Compound	Space group	System	Theory	Remark	Result	measured
copper cadmium arsenide CuCd4As3	#187	-	PET-OMAD-S (machine-learned potential)	-	volume 21.7 Å³/atom	-
barium lead zirconium oxide BaPbZr2O6	#123	-	GGA-PBE	-	shear modulus (Hill average) 82.74 GPa; Young's modulus (Hill average) 210.3 GPa; elastic constant C11 289.0 GPa; elastic constant C12 86.59 GPa; elastic constant C13 83.22 GPa	-
Pt2PdNiGe4	Pm	-	PET-OMat-S (machine-learned potential)	-	formation energy -0.41 eV/atom	-
cesium zinc chloride Cs4ZnCl6	#229	+3% uniaxial strain along [001], other dimensions held	HSE06@PBE	-	calculated band gap 5.18 eV	-
6H-SiC	#186	at 12 GPa, started as P63mc (form 2)	GW (G₀W₀@PBE)	-	calculated band gap 2.93 eV	SiC (6H, P63mc) at ambient pressure: band gap = 3.02 eV (298 K)
indium gallium arsenide In2GaAs3	#44	-	PET-OMat-S (machine-learned potential)	-	formation energy -0.26 eV/atom	-
hexagonal MnTe	-	-4.5% uniaxial strain along [0001]	PET-OMat-S (machine-learned potential)	doubtful: it relaxed to a cell whose proportions differ from the given one's by over 8%	volume 22.7 Å³/atom	unstrained MnTe (P63/mmc): volume = 25.08 Å³/atom (diffraction)
M'-YTaO4	P2/c	-	PET-OMat-S (machine-learned potential)	-	volume 12.6 Å³/atom	volume = 12.22 Å³/atom (diffraction)
HfPtS2Se2	#156	+2% uniaxial strain along [1-100]	PBE0@PBE	-	calculated band gap 1.79 eV	-
PtAg3 intermetallic	#221	-	rev-vdW-DF2	-	bulk modulus 131 GPa	-
h-BN	-	-1% uniaxial strain along [1-100]	GFN1-xTB (tight binding)	doubtful	hole mass (harmonic mean over directions) 1.242 m_e	-
tungsten molybdenum nitride WMo5N6	#12	-	PET-OMAD-S (machine-learned potential)	-	bulk modulus 349 GPa	-